DFT results

## RbYbSe2 (space group R-3m)
r2SCAN meta-GGA results
volume per atom: 29.6 Å³ per atom

## PdCo<sub>2</sub>Pt<sub>5</sub>Ni<sub>2</sub> (space group #10)
r2SCAN+rVV10 results
volume per atom: 13.5 Å³ per atom

## CsNa<sub>2</sub>As (space group #166)
PBEsol+D3 results
volume per atom: 32.0 Å³ per atom

## HfVSi<sub>4</sub>C<sub>6</sub> (space group #8)
DFT (PBEsol) results
volume per atom: 11.4 Å³ per atom

## rock-salt PbTe (space group Fm-3m)
PET-OMat-S (machine-learned potential) results
volume per atom: 35.5 Å³ per atom
measured: volume = 33.60 Å³/atom (diffraction)

## C<sub>8</sub>H<sub>4</sub>N<sub>2</sub>S<sub>2</sub> (space group #14), external pressure of 6 GPa
r2SCAN+D3(BJ) results
volume per atom: 9.3 Å³ per atom
measured: C8H4N2S2 (P21/c) at ambient pressure: volume = 11.69 Å³/atom (153 K, diffraction)

## CoPd<sub>2</sub>Zn (space group #99), (001) biaxial strain, ε = +0.75%
DFT-LDA results
volume per atom: 12.8 Å³ per atom

## BaAl<sub>2</sub>In<sub>2</sub>O<sub>7</sub> (space group #176), external pressure of 4.5 GPa
HSE06 hybrid DFT results
volume per atom: 13.5 Å³ per atom

## CrZn (space group #129)
SCAN+rVV10 results
volume per atom: 12.4 Å³ per atom

## Ca<sub>3</sub>YPt<sub>4</sub> (space group #139)
DFT (PBEsol) results
volume per atom: 20.3 Å³ per atom

## KLaHf<sub>2</sub>O<sub>6</sub> (space group #38), initial space group Amm2
DFT (PBEsol) results
volume per atom: 13.6 Å³ per atom

## Ti3VAl2N2 (space group P-3m1)
PET-OMat-S (machine-learned potential) results
volume per atom: 12.9 Å³ per atom

## SrCa<sub>2</sub>MoN<sub>4</sub> (space group #31), external pressure of 8 GPa
HSE06 hybrid DFT results
volume per atom: 14.2 Å³ per atom

## MnGeSe4 (space group C2/m), spins alternating (010) planes
rVV10 results
volume per atom: 22.1 Å³ per atom

## triple perovskite barium nickel niobate, [11-20] axis strained uniaxially by -1.5%
CHGNet 0.3.0 (machine-learned potential) results
volume per atom: 14.1 Å³ per atom

## C8H5ClAs4 (space group P-1)
rVV10 results
volume per atom: 15.1 Å³ per atom

## ordered In<sub>0.25</sub>Al<sub>0.75</sub>As (space group #25)
PET-OMat-S+D3(BJ) (machine-learned potential) results
volume per atom: 24.0 Å³ per atom

## B20 chromium monogermanide (space group #198), (001) biaxial strain, ε = -2%
rSCAN results
remark: doubtful
volume per atom: 13.5 Å³ per atom

## MnVCo<sub>3</sub>Ni<sub>3</sub> (space group #38)
PET-OMat-S (machine-learned potential) results
volume per atom: 11.1 Å³ per atom

## NbW<sub>2</sub>B<sub>6</sub> (space group #166)
r2SCAN meta-GGA results
volume per atom: 8.9 Å³ per atom

## Heusler NbCo<sub>2</sub>Al (space group #225)
DFT (PBEsol) results
volume per atom: 12.8 Å³ per atom

## Be<sub>2</sub>HgZnSeTe<sub>3</sub> (space group #25)
DFT-LDA results
volume per atom: 24.1 Å³ per atom

## InAlPAs (space group #156)
optB88-vdW results
volume per atom: 25.0 Å³ per atom

## ZrTi3Se12 (space group Cm)
r2SCAN+D3(BJ) results
volume per atom: 22.2 Å³ per atom

## Rh3VAs4 (space group Pm)
HSE06 hybrid DFT results
volume per atom: 15.4 Å³ per atom

## VWMoPd (space group P4mm), P4mm order with 29% unlike pairs
r2SCAN meta-GGA results
volume per atom: 14.9 Å³ per atom

## coesite (SiO2) (space group C2/c), +1% biaxial strain in the (100) plane
DFT (PBEsol) results
volume per atom: 11.8 Å³ per atom
measured: unstrained SiO2 (C2/c): volume = 11.39 Å³/atom (diffraction)

## RbLiAg<sub>2</sub>Se<sub>2</sub> (space group #12)
r2SCAN+D3(BJ)-ATM results
volume per atom: 30.2 Å³ per atom

## VSn4Se10 (space group P-3m1)
r2SCAN+D3(BJ) results
volume per atom: 25.1 Å³ per atom

## Ba4Li8SnBiAs6 (space group I-42m)
GAM results
volume per atom: 24.7 Å³ per atom

## MnSn<sub>2</sub> (manganese distannide) (space group #139)
DFT (PBEsol) results
remark: not the ground state
volume per atom: 20.8 Å³ per atom
measured: MnSn2 (I4/mcm): volume = 20.13 Å³/atom (diffraction)

## Au<sub>2</sub>InSn (space group #8)
DFT (PBEsol) results
volume per atom: 22.5 Å³ per atom